## Ce$_2$GaSb$_4$As (I4mm, No. 107), under biaxial strain of -2.4% in the (001) plane
r2SCAN results
lattice constant a: 4.324 Å
lattice constant c: 20.85 Å
density: 7.768 g/cm³
mean distance to the nearest neighbour: 3.061 Å
shortest distance from As to its first shell of neighbours: 3.059 Å
longest distance from As to its first shell of neighbours: 3.509 Å

## NaAuClI (Pmm2, No. 25)
PBE+D3(BJ) results
lattice constant a: 4.544 Å
lattice constant b: 5.064 Å
lattice constant c: 4.613 Å
density: 5.980 g/cm³
mean distance to the nearest neighbour: 2.660 Å

## TaNbO4 (Cmmm), at 8 GPa
PBE results
lattice constant a: 6.961 Å
lattice constant b: 6.969 Å
lattice constant c: 2.871 Å
density: 8.056 g/cm³
mean distance to the nearest neighbour: 2.003 Å
shortest distance from Nb to its first shell of neighbours: 2.013 Å

## Ba$_2$FeTaO$_6$ (P4/mmm, No. 123), under 12 GPa
PBEsol results
lattice constant a: 3.920 Å
lattice constant c: 7.892 Å
density: 8.315 g/cm³
mean distance to the nearest neighbour: 2.095 Å

## Hg$_7$Se$_2$Te$_5$ (R3m, No. 160)
PBE results
lattice constant a: 4.634 Å
lattice constant c: 79.32 Å
density: 7.429 g/cm³
mean distance to the nearest neighbour: 2.808 Å

## WMoSe4 (P-3m1), +3% biaxial strain in the (0001) plane
PBE+D3(BJ) results
lattice constant a: 3.378 Å
lattice constant c: 25.22 Å
density: 7.938 g/cm³
mean distance to the nearest neighbour: 2.552 Å
shortest distance from W to its first shell of neighbours: 2.555 Å
longest distance from W to its first shell of neighbours: 2.555 Å

## theta-Al$_2$O$_3$ (C2/m, No. 12), under biaxial strain of -1% in the (001) plane
PBEsol results
lattice constant a: 11.69 Å
lattice constant b: 2.892 Å
lattice constant c: 5.669 Å
density: 3.642 g/cm³
mean distance to the nearest neighbour: 1.786 Å
shortest distance from O to its first shell of neighbours: 1.755 Å
experimental value: Al2O3 (C2/m): a = 11.854, b = 2.904, c = 5.622 Å (neutron powder diffraction, on the paper's own axes); unstrained Al2O3 (θ, C2/m): density 3600 kg/m³ (approximate value)

## Al$_4$As$_3$P (P-43m, No. 215)
PBEsol results
lattice constant a: 5.625 Å
density: 3.393 g/cm³
mean distance to the nearest neighbour: 2.414 Å